Simulation summary

Formula	Space group	System	experiment	Theory	Remark	Result
Hf2TiSe3Te3	#156	+4.5% uniaxial strain parallel to [11-20]	-	rVV10	-	near-Fermi-level density of states (DOS, window half-width ≈ 0.2 eV) 0.285 states/eV per atom; E_strain 12.86 meV/atom; axial stress under uniaxial loading (tensile positive) 3.270 GPa
ordered Pb2SnSTe1.5Se0.5	#5	-	-	r2SCAN	doubtful	electron effective mass 0.16 m_e
ordered In0.8Ga0.2As0.6Sb0.4	#160	P = 1.5 GPa	-	N12	without LO-TO splitting	highest-frequency Γ mode without LO–TO splitting 225 cm-1
Ba4SeTe3	Pmmm	-1.6% biaxial strain in the (001) plane	-	LDA	-	calculated energy gap 1.23 eV
AgSbTe	#12	-	-	r2SCAN	-	formation energy -0.04 eV atom⁻¹
silver(I) fluoride	#194	-	AgF (Fm-3m): band gap = 2.8 eV (4.8 K)	WC	-	calculated energy gap 0.00 eV
Ti2PtPd intermetallic	#65	-	-	r2SCAN+rVV10	-	near-Fermi-level density of states (DOS, window half-width ≈ 0.2 eV) 1.056 states/eV per atom; average Fermi velocity 3.772 10⁵ m/s
Zr2AuZn intermetallic	#65	-	-	PBEsol	-	formation energy -0.40 eV atom⁻¹
CuNi3In4 intermetallic	#229	-	-	LDA	-	formation energy -0.10 eV atom⁻¹
AcCuF6 (actinium copper fluoride)	#12	P = 10 GPa	-	SevenNet-0 (machine-learned potential)	-	mean atomic volume 11.9 A^3/atom
MgLaCu2	P63/mmc	-	-	SG4	-	near-Fermi-level density of states (DOS, window half-width ≈ 0.2 eV) 0.825 states/eV per atom
ScAg2Ga2 intermetallic	#139	-	-	r2SCAN	-	calculated energy gap 0.00 eV
CaZnGa2Al	I-4m2	-	-	PBEsol	-	near-Fermi-level density of states (DOS, window half-width ≈ 0.2 eV) 0.207 states/eV per atom; Voigt–Reuss–Hill shear modulus 50.86 GPa; aggregate Young's modulus Y (VRH) 121.8 GPa; elastic stiffness c11 129.3 GPa; elastic stiffness c12 27.53 GPa; elastic stiffness c13 33.67 GPa
Mg2ZnO3 (magnesium zinc oxide)	#15	-	-	r2SCAN	without LO-TO splitting	highest-frequency Γ mode without LO–TO splitting 566 cm-1
Al6C3TeS2	C2	-	-	PBEsol	-	formation energy -0.33 eV atom⁻¹
CdHOBr	#186	+4.5% isotropic strain within the (0001) plane	-	r2SCAN+D3(BJ)	-	mean atomic volume 16.5 A^3/atom